Formula  Space group  Functional  Volume [Å³ per atom]  measured
La$_2$NSe  #166  DFT (r2SCAN)  23.1  -
ScAlSn  #63  DFT (r2SCAN)  21.2  -
Fr$_2$PtSe$_2$  #71  r²SCAN+rVV10  32.8  -
C$_4$H$_4$Br$_4$O$_4$Pb$_3$  #60  r²SCAN+rVV10  16.8  volume = 17.09 Å³/atom (298 K, diffraction)
CaPdGa2Al4  P4/mmm  DFT (r2SCAN)  18.6  -
Cr$_5$Ga  #65  DFT (r2SCAN)  13.3  -
G-phase Sc$_6$Co$_{16}$Si$_7$  -  DFT (r2SCAN)  12.7  -
Y7Pt5In6Ge3  P-6  DFT (r2SCAN)  22.1  -
CaMgGa$_2$  #123  DFT (r2SCAN)  21.0  -
ordered Cs$_{0.5}$Na$_{0.5}$ClO$_3$  #15  DFT (r2SCAN)  19.0  -
La$_2$AgSn$_3$  #69  DFT (r2SCAN)  28.5  -
Sr$_2$SnBiN  #123  r²SCAN+rVV10  25.9  -